NbMoN2 [P-6m2] by GGA-PBE (remark: without LO-TO splitting) => highest optical phonon frequency at Γ 613 cm^-1
TiHf2NbC4 [C2/m] by PET-MAD-S 1.6 (machine-learned potential) (remark: without LO-TO splitting) => highest optical phonon frequency at Γ 702 cm^-1
Ga3AlN2P2 [Cm] by PET-MAD-S 1.6+D3(BJ) (machine-learned potential) (remark: without LO-TO splitting) => highest optical phonon frequency at Γ 673 cm^-1
Cd4ZnS3Se2 [Imm2] by GGA-PBEsol (remark: without LO-TO splitting) => highest optical phonon frequency at Γ 308 cm^-1
SrZn2AsSb [P3m1] by MACE-MPA-0 (machine-learned potential) (remark: without LO-TO splitting) => highest optical phonon frequency at Γ 166 cm^-1
AgBiPCl [R3m] by PET-MAD-S 1.6+D3(BJ) (machine-learned potential) (remark: without LO-TO splitting) => highest optical phonon frequency at Γ 295 cm^-1
In3PAs2 [Imm2] by PET-OMAD-S (machine-learned potential) (remark: without LO-TO splitting) => highest optical phonon frequency at Γ 309 cm^-1
Ga4AlSb5 [Imm2] by PET-MAD-S 1.6 (machine-learned potential) (remark: without LO-TO splitting) => highest optical phonon frequency at Γ 316 cm^-1
Hf3As2S3 [P-62m] by PET-OMat-S (machine-learned potential) (remark: without LO-TO splitting) => highest optical phonon frequency at Γ 379 cm^-1
TiNbRu4Al2 [R-3m] by SevenNet-l3i5 (machine-learned potential) (remark: without LO-TO splitting) => highest optical phonon frequency at Γ 288 cm^-1
Cd5S2Se2Te [Imm2] by Stillinger-Weber (force field) (remark: without LO-TO splitting) => highest optical phonon frequency at Γ 361 cm^-1
CuGaPCl [R3m] by SevenNet-l3i5+D3(BJ) (machine-learned potential) (remark: without LO-TO splitting) => highest optical phonon frequency at Γ 366 cm^-1
β-tin(IV) nitride [P63/m] by PET-MAD-S 1.6 (machine-learned potential) (remark: without LO-TO splitting) => highest optical phonon frequency at Γ 755 cm^-1
In2Hf2O7 [C2/m] by GGA-PBEsol (remark: without LO-TO splitting) => highest optical phonon frequency at Γ 910 cm^-1
TiNiSi2 [Pmmn] by PET-OMat-S (machine-learned potential) (remark: without LO-TO splitting) => highest optical phonon frequency at Γ 408 cm^-1
Ga3Al2As2Sb3 [R3m] by GGA-PBE (remark: without LO-TO splitting) => highest optical phonon frequency at Γ 340 cm^-1
Mo2CoNi [Pmmm] by SevenNet-l3i5 (machine-learned potential) (remark: without LO-TO splitting) => highest optical phonon frequency at Γ 255 cm^-1
IrCoSi2 [P21] by MACE-MPA-0 (machine-learned potential) (remark: without LO-TO splitting) => highest optical phonon frequency at Γ 409 cm^-1
In3GaAs2Sb2 [Cm] by PET-MAD-S 1.6 (machine-learned potential) (remark: without LO-TO splitting) => highest optical phonon frequency at Γ 236 cm^-1
Co3Pd [Imm2] by MACE-MPA-0 (machine-learned potential) (remark: without LO-TO splitting) => highest optical phonon frequency at Γ 245 cm^-1
Zn2PBr [R3m] by PBE+D3(BJ) (remark: without LO-TO splitting) => highest optical phonon frequency at Γ 356 cm^-1
Fe3Co2Ni [P4/mmm] by MACE-MPA-0 (machine-learned potential) (remark: without LO-TO splitting) => highest optical phonon frequency at Γ 247 cm^-1
Sb2Te3 (antimony tritelluride) [Pnma] by PET-OMat-S+D3(BJ) (machine-learned potential) (remark: without LO-TO splitting) => highest optical phonon frequency at Γ 167 cm^-1; vs measured: Sb2Te3 (rhombohedral layered tetradymite type, R-3m): highest zone-centre phonon 165.3 cm⁻¹ (single crystal, 300 K, Raman spectroscopy)
CdHgSTe [R3m] by GGA-PBEsol (remark: without LO-TO splitting) => highest optical phonon frequency at Γ 259 cm^-1